Simulation summary

C3 Hf1 Zr2 in P-3m1, no. 164 / DFT (PBEsol) / average volume per atom: 12.6 Å³/atom
Nb1 O5 Se1 in P1, no. 1, Bi atom occupying a Nb lattice site (Bi_Nb) (6-fold site), 1 of 4 replaced / r2SCAN meta-GGA / lattice parameter a: 5.229 Å / cell parameter along the b axis: 5.676 Å / lattice parameter c: 7.393 Å / avg. dopant–NN distance (6 neighbors): 2.129 Å / ΔV/V (per-atom volumes): 0.179 %
ordered Cd0.8Zn0.2O in R3m, no. 160, (11-20) face, slab thickness = 3.5 Å / HSE06 hybrid DFT / computed smallest direct gap: 2.327 eV; vs experiment: Cd0.8Zn0.2O (alloy, Fm-3m): optical gap 2.52 eV (film, Optical gap)
6R-TaS2, Cu atom occupying a Ta lattice site (Cu_Ta) (site 1 of 2), 1 of 8 replaced / r2SCAN+rVV10 / substitutional energy: 3.51 eV